Calculated properties

Crystal; Symmetry; System; Functional; Volume [Å³ per atom]; observed
nickel rhodium silicide (Ni3RhSi8); Pm-3m; -; r2SCAN; 13; -
sodium silver telluride (NaAgTe); P4/nmm; -; LDA; 24; -
Sn3C3Pb2; R3m; -; PET-MAD-S 1.6 (machine-learned potential); 22; -
IO2F; Cc; -; rVV10; 16; -
intermetallic La2NiZn; R3m; -; AM05; 24; -
strontium zinc fluoride (SrZn2F6); C2/m; +2.4% biaxial strain in the (001) plane; r2SCAN; 15; -
intermetallic Ta3W5; Im-3m; -; r²SCAN+rVV10; 16; -
intermetallic NbV3Ni8; Immm; +0.5% biaxial strain in the (001) plane; HSE06; 12; -
intermetallic Hf3Zn2In; P4/mmm; -0.5% uniaxial strain along [001]; r2SCAN; 19; -
lithium zirconium phosphide (Li2ZrP2); P-3m1; -; WC; 17; -
Pb2Zn2STe2Se; Pm; -; r²SCAN+SOC; 29; -
Mg3ZnGe2O8; R-3m; -; SevenNet-l3i5 (machine-learned potential); 10; -
intermetallic ZrIr2Ga; P4/mmm; -; r2SCAN; 16; -
MoSbAs; Cmc21; -; LDA; 19; -
cadmium copper indium selenide (Cd2CuInSe4); Cm; -; HSE12s; 27; -
intermetallic Bi2Pd; Fm-3m; -; PBEsol; 26; Bi2Pd (I4/mmm): volume = 24.46 Å³/atom (diffraction)
CuAl2AsSe2; I-4m2; -; HSE06; 22; -
TiAl; P-6m2; -; SG4; 16; -
NaLiHg2I6; Cm; -; PBEsol; 37; -
Mg3ZnO4; P-6m2; -; LDA; 11; -
L10 TaIr; -; +0.5% uniaxial strain along [100]; LAK; 16; unstrained TaIr (Pmma): volume = 15.47 Å³/atom (diffraction)
PdPt2Al3; P4/mmm; -; PBEsol; 14; -
magnesium tin sulfide (MgSn2S3); I4/mmm; -; PET-OMAD-S (machine-learned potential); 22; -
Al3PAsSb; P3m1; -; PET-OMAD-S (machine-learned potential); 24; -